Computed values

DFT-PBEsol predicts that ordered Ta₀.₅Nb₀.₅B (Amm2) has a modulus of rigidity (G) of 220 GPa and a modulus of elasticity in tension of 527 GPa. DFT-r2SCAN gives Sc₂Si₂Tc (P4/mbm) a modulus of rigidity (G) of 91 GPa and a modulus of elasticity in tension of 224 GPa. DFT-r2SCAN gives Hf4TiN4 (I4/m) a modulus of rigidity (G) of 125 GPa and a modulus of elasticity in tension of 318 GPa. DFT-r2SCAN predicts that GdO₂₈ScSi₈Y₆ (P1) has a modulus of rigidity (G) of 63 GPa and a modulus of elasticity in tension of 159 GPa. DFT-r2SCAN gives Ni₂TiY (Amm2) (NM calculation) a modulus of rigidity (G) of 22.6 GPa and a modulus of elasticity in tension of 62.5 GPa. DFT-r2SCAN gives C40 vanadium disilicide (P6₂22) a modulus of rigidity (G) of 163 GPa and a modulus of elasticity in tension of 379 GPa. Experiment gives it a shear modulus of 147.9 GPa (single crystal, Hill average of measured single-crystal elastic constants) and a Young's modulus of 331 GPa. DFT-PBEsol predicts that Cu₂NSc₃Zn (Fd3̄m) has a modulus of rigidity (G) of 65 GPa and a modulus of elasticity in tension of 166 GPa. DFT-r2SCAN predicts that Co₅Ga₂La₂ (R3̄m) has a modulus of rigidity (G) of 36 GPa and a modulus of elasticity in tension of 96 GPa. DFT-r2SCAN predicts that ordered RuGe₀.₅Si₀.₅ (P2₁) has a modulus of rigidity (G) of 101 GPa and a modulus of elasticity in tension of 259 GPa. r2SCAN+rVV10 gives Rb4Tl2PbHg8CdS16 (F222) a modulus of rigidity (G) of 12 GPa and a modulus of elasticity in tension of 31 GPa. DFT-r2SCAN predicts that CsIr₄LaSi₄ (P4/mmm) has a modulus of rigidity (G) of 52 GPa and a modulus of elasticity in tension of 128 GPa. DFT-r2SCAN gives La5B4N9 (Pbcm) a modulus of rigidity (G) of 68 GPa and a modulus of elasticity in tension of 173 GPa. r2SCAN+rVV10 gives K4NbAlAs4 (I222) a modulus of rigidity (G) of 11 GPa and a modulus of elasticity in tension of 28 GPa. r2SCAN+rVV10 gives Hg2CdTe2Se (Cmc21) a modulus of rigidity (G) of 13 GPa and a modulus of elasticity in tension of 35 GPa. r2SCAN+rVV10 gives GaTaW8Se3S15 (P-3m1) a modulus of rigidity (G) of 30 GPa and a modulus of elasticity in tension of 73 GPa. DFT-r2SCAN predicts that Ti19N20 (Cmmm) has a modulus of rigidity (G) of 183 GPa and a modulus of elasticity in tension of 450 GPa. DFT-r2SCAN gives AcAuPd₄ (Cmmm) a modulus of rigidity (G) of 45 GPa and a modulus of elasticity in tension of 122 GPa. DFT-r2SCAN predicts that Li₂Mg₃₀O₃₉Zn₈ (Cmmm) has a modulus of rigidity (G) of 113 GPa and a modulus of elasticity in tension of 275 GPa. DFT-r2SCAN predicts that MgBe2(PO4)2 (R3) has a modulus of rigidity (G) of 52 GPa and a modulus of elasticity in tension of 132 GPa. DFT-r2SCAN gives O₇SrTe₂ (Imma) a modulus of rigidity (G) of 81 GPa and a modulus of elasticity in tension of 194 GPa. DFT-r2SCAN gives gadolinium orthoarsenate (P4/nbm) a modulus of rigidity (G) of 78 GPa and a modulus of elasticity in tension of 201 GPa. DFT-r2SCAN gives MgAl2SiN4 (Pc) a modulus of rigidity (G) of 121 GPa and a modulus of elasticity in tension of 301 GPa. r2SCAN+rVV10 gives LiNbSSe (P6₃mc) a modulus of rigidity (G) of 54 GPa and a modulus of elasticity in tension of 132 GPa. r2SCAN+rVV10 predicts that Ba2RhGa (R3m) has a modulus of rigidity (G) of 4 GPa and a modulus of elasticity in tension of 12 GPa.